C8H8N2O2 [C2/c, #15], at 4.5 GPa
functional: r²SCAN+D3(BJ)
electron effective mass: 1.40 mₑ

Mg2AuInS4 [Amm2, #38]
functional: WC
remark: doubtful: it includes the strain energy of another functional's geometry
E − E(I-42m ordering): 50.94 meV atom⁻¹

Mg2Sc2Cu [I4/mmm, #139]
functional: DFT-PBEsol
electronic DOS in a window of about ±0.2 eV centered on the Fermi energy: 0.849 states/eV per atom
Hill shear modulus: 31.63 GPa
Hill Young's modulus EH: 80.02 GPa
elastic tensor component C11: 101.0 GPa
elastic tensor component C12: 34.09 GPa
elastic tensor component C13: 46.86 GPa

Ca2CrP3 [P-1, #2], -1% biaxial strain in the (001) plane
functional: PET-OMAD-S (machine-learned potential)
energy relative to the unstrained structure: 0.887 meV atom⁻¹
mean in-plane stress σ∥ (positive = tensile): -0.762 GPa

monoclinic zirconia [P21/c, #14], -4.5% uniaxial strain along [001]
functional: DFT-PBEsol
computed VBM–CBM gap: 3.94 eV
experiment: unstrained ZrO2 (P21/c): band gap 5.5 eV

Cs2HgSe2 [C2/m, #12]
functional: evGW0@r²SCAN
computed direct band gap: 3.649 eV
experiment: Cs2HgSe2 (Pbam): optical gap 3.0 eV (at an unstated temperature, by diffuse reflectance, on a powder)

Na2SnBrI3 [I4mm, #107], at 3 GPa
functional: N12
remark: doubtful: the k-mesh, or the interpolation on it, may be too coarse
directionally averaged hole effective mass (harmonic mean): 0.104 mₑ

Ag2CuInS4 [I-42m, #121], +0.8% biaxial strain in the (001) plane
functional: DFT-r2SCAN
atomic volume: 22.0 Å³ per atom

SrSnS3 [Pm-3m, #221], at 12 GPa
functional: DFT (LDA)
Voigt-Reuss-Hill Poisson ratio ν_VRH: 0.338
vL (polycrystal): 6.159 km s⁻¹
transverse acoustic velocity vT in polycrystalline form: 3.046 km s⁻¹
Debye temperature from elastic constants: 367.6 K

ZnPd2In [Fm-3m, #225]
functional: DFT-HSE06
electronic DOS in a window of about ±0.2 eV centered on the Fermi energy: 0.291 states/eV per atom
average electron speed at the Fermi level: 12.32 10⁵ m/s

CaSc2SiO6 [Cc, #9]
functional: DFT-PBEsol
remark: doubtful
directionally averaged hole effective mass (harmonic mean): 2.750 mₑ

YAg2Al2 [I4/mmm, #139]
functional: PET-MAD-S 1.6 (machine-learned potential)
atomic volume: 19.9 Å³ per atom

silver aluminum sulfide [Amm2, #38]
functional: PET-OMat-S (machine-learned potential)
ΔHf: -0.61 eV per atom

ordered MgSi0.5Ge0.5O3 [C2/m, #12]
functional: MACE-MPA-0 (machine-learned potential)
frequency of the lowest Γ-point optical mode (negative values denote imaginary frequencies): 146.9 1/cm

InAl3STe5 [Cm], at 1.5 GPa
functional: DFT (LDA)
remark: doubtful
electron effective mass: 0.23 mₑ

GdPtPO [P4/nmm, #129]
functional: DFT-PBEsol
electronic DOS in a window of about ±0.2 eV centered on the Fermi energy: 0.411 states/eV per atom
spin polarization around the Fermi energy: -19.79 %
maximum local spin moment: 6.748 μ_B

rutile (titanium dioxide)
functional: HSE03
computed VBM–CBM gap: 3.08 eV
experiment: band gap 3.0 eV (rutile, direct)

Bi2Ge3O9 [P63/m, #176], -1.2% biaxial strain in the (11-20) plane
functional: r²SCAN0
computed direct band gap: 5.485 eV

KGaBr6 [P1]
functional: evGW0@r²SCAN
computed VBM–CBM gap: 5.42 eV

GaAl3N3Sb [Cm, #8]
functional: r²SCAN+SOC
electronic DOS in a window of about ±0.2 eV centered on the Fermi energy: 0.264 states/eV per atom

Pt2Pd3Si4 [P3m1, #156]
functional: DFT-r2SCAN
atomic volume: 16.1 Å³ per atom

Rb2LiMnH6 [P-3m1, #164]
functional: PET-OMat-S (machine-learned potential)
elastic tensor component C44: 2.47 GPa
Voigt-Reuss-Hill Poisson ratio ν_VRH: 0.266
vL (polycrystal): 3.123 km s⁻¹
transverse acoustic velocity vT in polycrystalline form: 1.763 km s⁻¹
Debye temperature from elastic constants: 236.0 K

Hg3Mg5S7Se [P3m1], +2% biaxial strain in the (0001) plane
functional: SevenNet-l3i5 (machine-learned potential)
energy relative to the unstrained structure: 5.370 meV atom⁻¹
mean in-plane stress σ∥ (positive = tensile): 1.693 GPa

yttrium disulfide [C2/m, #12]
functional: MACE-MPA-0 (machine-learned potential)
bulk modulus: 69 GPa